Calculated properties

CHGNet 0.3.0 (machine-learned potential) run on Ta2W5 (C2/m), ε_biax = +2% in the (001) plane finished: atomic volume = 16.8 A^3/atom
HSE06 run on Ta7Fe (I4/mmm) finished: electronic DOS in a window of about ±0.2 eV centered on the Fermi energy = 0.654 states/eV per atom
MACE-MPA-0+D3(BJ) (machine-learned potential) run on Sn4TeS7 (P3m1), ε_biax = +1.5% in the (0001) plane finished: atomic volume = 24.0 A^3/atom
LDA (VWN) run on BaMn2As2 (I4/mmm) finished: total magnetic moment per atom = 0.00 μB per atom
WC run on GaCoF6 (R-3) finished: total magnetic moment per atom = 0.50 μB per atom
MACE-MPA-0 (machine-learned potential) run on Fe2PtCo3Ir2 (Pmmm) finished: atomic volume = 12.9 A^3/atom
HSE06+D3 run on C4H5IN2O (P-1), ε_biax = -3% in the (010) plane finished: lattice constant a = 6.073 Å, unit-cell edge length b = 7.395 Å, unit-cell parameter c = 7.517 Å, mass density = 2.426 g/cm3, average nearest-neighbour interatomic distance = 1.239 Å, shortest O–neighbor distance in the first coordination shell = 1.341 Å; vs expt.: C4H5IN2O (P-1): a = 6.526, b = 7.349, c = 7.64 Å (single crystal, 293 K, single-crystal diffraction, on the paper's own axes)
PBEsol run on LiAgAlInS4 (I-4) finished: calculated energy band gap = 1.82 eV